Simulation summary

rutile tungsten dioxide [No. 136] was studied in r2SCAN, where its ΔHf equals -2.02 eV atom⁻¹. In the lab, WO2 (P21/c) shows a formation enthalpy of -589.9 kJ/mol.
Within WC, ScGaGe [No. 63] (remark: doubtful: it includes the strain energy of another functional's geometry) is found to have a ΔHf of -0.60 eV atom⁻¹.
Within HSE06, NaLi2Rh3S6 [R-3] is found to have a ΔHf of -1.00 eV atom⁻¹.
Sb4S3Se2Te [No. 156] was studied in r2SCAN+D3(BJ) (remark: doubtful: it includes the strain energy of another functional's geometry), where its ΔHf equals -0.25 eV atom⁻¹.
Within revTPSS, SnPtSe4 [C2/m] (remark: doubtful: it includes the strain energy of another functional's geometry) is found to have a ΔHf of -0.40 eV atom⁻¹.
Within PBEsol, Ga2BNAs2 [No. 156] is found to have a ΔHf of -0.06 eV atom⁻¹.
Within PET-OMat-S (machine-learned potential), Ba2AuP [No. 160] is found to have a ΔHf of -0.88 eV atom⁻¹.
Hf3Ta5N8 [No. 38] was studied in r2SCAN, where its ΔHf equals -1.44 eV atom⁻¹.
Within WC, lithium tetrachlorogallate [No. 82] is found to have a ΔHf of -1.47 eV atom⁻¹.
Mo3S3SeTe2 [No. 8] was studied in TM (remark: doubtful: it includes the strain energy of another functional's geometry), where its ΔHf equals -0.71 eV atom⁻¹.
Within HSE06, La5Cd2Sn [No. 140] (remark: doubtful: it includes the strain energy of another functional's geometry) is found to have a ΔHf of -0.44 eV atom⁻¹.
Within LDA, BaSn2Te3 [No. 164] (P3m1 atomic arrangement with 33% mixed pairs) (remark: doubtful: it includes the strain energy of another functional's geometry) is found to have a ΔHf of -0.77 eV atom⁻¹.
Within SG4, ScInTe2 [No. 166] is found to have a ΔHf of -0.81 eV atom⁻¹.
TiIr2 [Pnma] was studied in HSE06, where its ΔHf equals -0.88 eV atom⁻¹.
Within OFR2, Ti3Ru4Ni2Al3 [P-3m1] (P-3m1 order with 33% unlike pairs) (remark: doubtful: it includes the strain energy of another functional's geometry) is found to have a ΔHf of -0.76 eV atom⁻¹.
Within HSE06, AlB3N3As [No. 6] (remark: doubtful: it includes the strain energy of another functional's geometry) is found to have a ΔHf of -0.57 eV atom⁻¹.
Ta12FeOs3 [No. 139] was studied in r2SCAN, where its ΔHf equals -0.24 eV atom⁻¹.
Within HSE06, ZrRhAl [No. 189] is found to have a ΔHf of -1.04 eV atom⁻¹.
Within r2SCAN, InGa2BAs4 [No. 115] is found to have a ΔHf of -0.17 eV atom⁻¹.
Within LDA, TlLiIrCl6 [No. 149] (remark: doubtful: it includes the strain energy of another functional's geometry) is found to have a ΔHf of -1.14 eV atom⁻¹.
Within MS-B86bl, Ca5Au4Tl [No. 123] (remark: doubtful: it includes the strain energy of another functional's geometry) is found to have a ΔHf of -0.69 eV atom⁻¹.
Pt3Cu7 [No. 8] was studied in BEEF-vdW (remark: doubtful: it includes the strain energy of another functional's geometry), where its ΔHf equals -0.04 eV atom⁻¹.
Ba2Lu2O5 [P4/mmm] was studied in r2SCAN, where its ΔHf equals -3.34 eV atom⁻¹.
Na2Rb2TeSe [No. 74] was studied in PBEsol, where its ΔHf equals -0.95 eV atom⁻¹.
Within r2SCAN, Mg3ZnSeTe3 [No. 156] is found to have a ΔHf of -1.01 eV atom⁻¹.
HfZrGe2O8 [No. 12] was studied in WC (remark: doubtful: it includes the strain energy of another functional's geometry), where its ΔHf equals -2.54 eV atom⁻¹.
Within r2SCAN, K2Ag2TiS4 [P1] is found to have a ΔHf of -1.05 eV atom⁻¹.
Within r2SCAN, TaTi5Fe2 [P-4m2] is found to have a ΔHf of 0.11 eV atom⁻¹.
Sc4CoGa3 [No. 25] was studied in PET-OMat-S (machine-learned potential), where its ΔHf equals -0.52 eV atom⁻¹.
Within PBEsol, Mg3Pd4Ga2 [P-3m1] is found to have a ΔHf of -0.65 eV atom⁻¹.
Within vdW-DF-C09, Ir6SnGe [No. 132] (remark: doubtful: it includes the strain energy of another functional's geometry) is found to have a ΔHf of 0.04 eV atom⁻¹.
Within r2SCAN, SrCdYTaO6 [No. 216] is found to have a ΔHf of -2.69 eV atom⁻¹.